{"formula": "ordered Sn0.5Si0.5C", "sg": "P3m1, #156", "xc": "HSE06", "computed largest energy gap near the Fermi level [eV]": 1.863, "computed HOMO-LUMO energy gap ΔEHL [eV]": 1.863}
{"formula": "MgZn3O4", "sg": "P3m1", "case": "Mn substituting for Zn (site 3 of 3), 1 in 12", "xc": "PBE", "remark": "doubtful", "computed largest energy gap near the Fermi level [eV]": 0.404, "measured": "MgZn3O4 (alloy, P63mc): band gap = 3.83 eV (film, optical absorption)"}
{"formula": "ordered ZrGe0.5Si0.5O4", "sg": "I-4, #82", "case": "neutral Ge-on-Zr antisite (site 2 of 2), 24-atom cell", "xc": "HSE06@PBE", "computed largest energy gap near the Fermi level [eV]": 3.289, "computed HOMO-LUMO energy gap ΔEHL [eV]": 3.289}
{"formula": "ordered Mg0.5Zn0.5O", "sg": "R-3m, #166", "case": "N incorporated on the O sublattice, under +2.4% of biaxial strain in the (0001) plane ({111} on the underlying cubic axes), 1 in 14", "xc": "RPBE", "computed largest energy gap near the Fermi level [eV]": 1.891, "computed HOMO-LUMO energy gap ΔEHL [eV]": 0.145, "measured": "Mg0.5Zn0.5O (alloy, P63mc): band gap = 4.5 eV (film)"}
{"formula": "ordered GaAs0.5Sb0.5", "sg": "Pmm2, #25", "case": "Sn incorporated on the As sublattice (site 3 of 3), 16.7% Sn", "xc": "r²SCAN+D3(BJ)", "computed largest energy gap near the Fermi level [eV]": 0.380, "computed HOMO-LUMO energy gap ΔEHL [eV]": 0.000, "measured": "undoped GaAs0.5Sb0.5 (alloy, F-43m): band gap = 0.81 eV"}
{"formula": "orthorhombic InS", "case": "neutral S-site vacancy, 32-atom cell", "xc": "HSE06@PBE", "remark": "doubtful", "computed largest energy gap near the Fermi level [eV]": 0.980, "computed HOMO-LUMO energy gap ΔEHL [eV]": 0.980, "measured": "undoped InS (orthorhombic, Pnnm): band gap = 1.9 eV"}
{"formula": "Li2O", "sg": "R-3m, #166", "case": "N incorporated on the O sublattice, under +2% of biaxial strain in the (111) plane, 25% N", "xc": "rSCAN", "computed largest energy gap near the Fermi level [eV]": 3.902, "computed HOMO-LUMO energy gap ΔEHL [eV]": 0.000, "measured": "undoped Li2O (Fm-3m): band gap = 8.0 eV"}
{"formula": "ordered Hf0.5Zr0.5O2", "sg": "Cmmm, #65", "case": "Cu incorporated on the Zr sublattice, 1 in 4", "xc": "PBEsol", "computed largest energy gap near the Fermi level [eV]": 3.151, "computed HOMO-LUMO energy gap ΔEHL [eV]": 0.000}
{"formula": "ordered Sn0.5Ge0.5O2", "sg": "Pmn21, #31", "case": "neutral O-site vacancy (next to 3 Sn), 24-atom cell", "xc": "optB88-vdW", "computed largest energy gap near the Fermi level [eV]": 0.593, "computed HOMO-LUMO energy gap ΔEHL [eV]": 0.593}
{"formula": "YLuTa2O8", "sg": "C2", "xc": "PBE0@PBE", "computed largest energy gap near the Fermi level [eV]": 6.707, "computed HOMO-LUMO energy gap ΔEHL [eV]": 6.707}
{"formula": "corundum-type Ga2O3", "case": "neutral Ga-site vacancy, 40-atom cell", "xc": "WC", "computed largest energy gap near the Fermi level [eV]": 1.989, "computed HOMO-LUMO energy gap ΔEHL [eV]": 0.000, "measured": "undoped Ga2O3 (α, corundum, R-3c): band gap = 5.1 eV"}
{"formula": "Al2O3", "sg": "R-3", "xc": "HSE06", "computed largest energy gap near the Fermi level [eV]": 7.905, "computed HOMO-LUMO energy gap ΔEHL [eV]": 7.905, "measured": "Al2O3 (phase not stated): band gap = 8.8 eV"}
{"formula": "GeS", "case": "Sb incorporated on the Ge sublattice in a sheet, 5.56% Sb", "xc": "PBE", "computed largest energy gap near the Fermi level [eV]": 1.324, "computed HOMO-LUMO energy gap ΔEHL [eV]": 0.000}
{"formula": "ordered In0.25Ga0.75Se0.5S0.5", "sg": "P3m1, #156", "xc": "PBE0@PBE", "computed largest energy gap near the Fermi level [eV]": 2.339, "computed HOMO-LUMO energy gap ΔEHL [eV]": 2.339}
{"formula": "low quartz (SiO2)", "case": "N incorporated on the O sublattice, 5.56% N", "xc": "optB88-vdW", "computed largest energy gap near the Fermi level [eV]": 3.998, "computed HOMO-LUMO energy gap ΔEHL [eV]": 0.867, "measured": "undoped SiO2 (quartz, P3121): band gap = 9.0 eV (approximate)"}
{"formula": "ordered GaSe0.5S0.5", "sg": "P3m1, #156", "case": "Cd incorporated on the Ga sublattice (site 4 of 4), 1 in 16", "xc": "PBE+D3", "computed largest energy gap near the Fermi level [eV]": 0.776, "computed HOMO-LUMO energy gap ΔEHL [eV]": 0.000}
{"formula": "H2NiO2", "sg": "P-3m1", "case": "N substituting for O, under +0.75% of biaxial strain in the (0001) plane, 8.33% N", "xc": "LDA", "remark": "doubtful", "computed largest energy gap near the Fermi level [eV]": 0.219, "measured": "H2NiO2 (P-3m1): optical gap = 3.7 eV (approximate, p-type, discharged electrode material, optical absorption)"}
{"formula": "beta-InSe", "xc": "PBE+D3", "computed largest energy gap near the Fermi level [eV]": 0.468, "computed HOMO-LUMO energy gap ΔEHL [eV]": 0.468, "measured": "band gap = 1.34 eV (12 K, photoluminescence)"}
{"formula": "ordered Hf0.75Zr0.25O2", "sg": "Pmm2, #25", "case": "neutral Hf-site vacancy (site 1 of 2), 24-atom cell", "xc": "LDA", "computed largest energy gap near the Fermi level [eV]": 3.500, "computed HOMO-LUMO energy gap ΔEHL [eV]": 0.000}
{"formula": "Ge2SiN4", "sg": "Cc, #9", "case": "neutral Ge-on-Si antisite, 28-atom cell", "xc": "RPBE", "computed largest energy gap near the Fermi level [eV]": 2.239, "computed HOMO-LUMO energy gap ΔEHL [eV]": 2.239}
{"formula": "MgS", "sg": "P63mc, #186", "case": "Hg incorporated on the Mg sublattice (site 2 of 2), 1 in 16", "xc": "HSE06@PBE", "computed largest energy gap near the Fermi level [eV]": 3.777, "computed HOMO-LUMO energy gap ΔEHL [eV]": 3.777}
{"formula": "Ca2PbO4", "sg": "Pbam, #55", "case": "neutral Pb-site vacancy, 28-atom cell", "xc": "PBEsol+U+D3", "computed largest energy gap near the Fermi level [eV]": 1.174, "computed HOMO-LUMO energy gap ΔEHL [eV]": 0.000, "measured": "undoped Ca2PbO4 (orthorhombic, Pbam): band gap = 2.94 eV (powder)"}
{"formula": "ordered In0.75Ga0.25Se0.625S0.375", "sg": "P3m1, #156", "xc": "PBE+D3", "computed largest energy gap near the Fermi level [eV]": 0.452, "computed HOMO-LUMO energy gap ΔEHL [eV]": 0.452}
{"formula": "CdP2", "sg": "Pna21", "case": "Sb substituting for P (site 2 of 2), 1 in 16", "xc": "PBEsol+D3(BJ)", "computed largest energy gap near the Fermi level [eV]": 1.316, "computed HOMO-LUMO energy gap ΔEHL [eV]": 1.316, "measured": "undoped CdP2 (phase not stated): band gap = 1.93 eV (approximate)"}
{"formula": "ordered Ga0.5Al0.5N", "sg": "P3m1, #156", "case": "C incorporated on the N sublattice (next to 1 Al and 3 Ga), 1 in 18", "xc": "B3LYP", "computed largest energy gap near the Fermi level [eV]": 3.298, "computed HOMO-LUMO energy gap ΔEHL [eV]": 0.000, "total magnetization of the cell [Bohr magnetons]": 1, "max. atomic spin moment ms [Bohr magnetons]": 0.262}
{"formula": "ordered CdS0.75Se0.25", "sg": "P-43m, #215", "case": "neutral Se-site vacancy, 32-atom cell", "xc": "PBE+D3(BJ)", "computed largest energy gap near the Fermi level [eV]": 1.471, "computed HOMO-LUMO energy gap ΔEHL [eV]": 1.471}
{"formula": "LaBiFe2O6", "sg": "R3, #146", "case": "Pb incorporated on the Fe sublattice (site 2 of 2), 1 in 6", "xc": "PBE0", "remark": "doubtful", "computed largest energy gap near the Fermi level [eV]": 1.839, "measured": "undoped LaBiFe2O6 (orthorhombic perovskite, Pnma): band gap = 2.17 eV (ceramic, UV-Vis-NIR diffuse reflectance)"}
{"formula": "LiHS", "sg": "Pmc21, #26", "case": "Br incorporated on the S sublattice (site 1 of 2), 1 in 8", "xc": "r2SCAN", "computed largest energy gap near the Fermi level [eV]": 2.553, "computed HOMO-LUMO energy gap ΔEHL [eV]": 2.553}
{"formula": "AlSb", "sg": "P3m1, #156", "case": "neutral Al-site vacancy, under +1% of biaxial strain in the (0001) plane, 36-atom cell", "xc": "PBE+D3", "remark": "doubtful", "computed largest energy gap near the Fermi level [eV]": 0.647, "measured": "undoped AlSb (sphalerite, F-43m): band gap = 1.58 eV (300 K, indirect)"}
{"formula": "Ba2AlTaO6", "sg": "Fm-3m", "case": "neutral Ba vacancy, 40-atom cell", "xc": "HSE06+D3(BJ)-ATM", "remark": "doubtful: the moment doesn't fit the electron count, so bands are partly filled on this k-mesh", "computed largest energy gap near the Fermi level [eV]": 5.093, "computed HOMO-LUMO energy gap ΔEHL [eV]": 0.000, "total magnetization of the cell [Bohr magnetons]": 1, "max. atomic spin moment ms [Bohr magnetons]": 0.049}
{"formula": "CdInAlO4", "sg": "R3m, #160", "case": "neutral O-site vacancy (site 3 of 4), 28-atom cell", "xc": "PBE", "computed largest energy gap near the Fermi level [eV]": 0.504, "computed HOMO-LUMO energy gap ΔEHL [eV]": 0.000}
{"formula": "Mg3Al2N4", "sg": "C2/c, #15", "xc": "mBJ", "computed largest energy gap near the Fermi level [eV]": 3.891, "computed HOMO-LUMO energy gap ΔEHL [eV]": 3.891}